Computed values

Calculations on SnSc6S4 [Cmcm] with r2SCAN yield a volume of 19.4 Å³ per atom. Calculations on Y2PbO4 [Fd-3m] with r2SCAN yield a volume of 16.8 Å³ per atom. Calculations on CdSrCsF6 [Imma] with r2SCAN yield a volume of 18.9 Å³ per atom. Calculations on NpBaCs2O5 [Immm] with r2SCAN+U yield a volume of 20.8 Å³ per atom. Calculations on AuFr2Cl4 [P4/mmm] with r2SCAN+rVV10 yield a volume of 38.9 Å³ per atom. Calculations on Au3Pd7Mn2 [Fmmm] with r2SCAN yield a volume of 15.5 Å³ per atom. With r2SCAN, we obtain for SnIn3Pt12 [P4/mmm] a volume of 16.2 Å³ per atom. With r2SCAN, we obtain for Li2V3WN6 [C2/m] a volume of 8.6 Å³ per atom. Calculations on WMnP [Pnma] with r2SCAN yield a volume of 12.6 Å³ per atom. With r2SCAN+rVV10, we obtain for K2SbCl5 [P2_1/c] a volume of 27.9 Å³ per atom. With r2SCAN+U, we obtain for Ni2NaRb2F7 [I4/mmm] a volume of 14.5 Å³ per atom. With r2SCAN, we obtain for Nb12MoAl3 [Pmmm] a volume of 17.4 Å³ per atom. Calculations on TcCdO4Cl [C2/m] with r2SCAN yield a volume of 20.2 Å³ per atom. With r2SCAN, we obtain for BaO3 [Aea2] a volume of 16.8 Å³ per atom. With r2SCAN, we obtain for Ta2Ac3N5S2 [I4/mmm] a volume of 17.2 Å³ per atom. Calculations on Ni2CaO4 [Cmcm] with r2SCAN+U yield a volume of 9.9 Å³ per atom. With r2SCAN+rVV10, we obtain for Bi6In12Ag [R-3] a volume of 29.0 Å³ per atom. With r2SCAN, we obtain for TaRu2Ge [I4/mmm] a volume of 14.7 Å³ per atom. Calculations on KP15 [P-1] with r2SCAN+rVV10 yield a volume of 22.9 Å³ per atom. Calculations on CoZr3 [I-42m] with r2SCAN yield a volume of 19.5 Å³ per atom. As measured, CoZr3 (Cmcm) has a volume of 19.83 Å³/atom (diffraction). Calculations on FeAcNaH6 [P3m1] with r2SCAN yield a volume of 10.4 Å³ per atom. With r2SCAN, we obtain for Ga5Pt3Ba [Cmcm] a volume of 19.5 Å³ per atom. With r2SCAN, we obtain for Ti4Mn3Cu [P4/mmm] a volume of 13.8 Å³ per atom. Calculations on Zn2AuIr [Cmmm] with r2SCAN yield a volume of 14.4 Å³ per atom.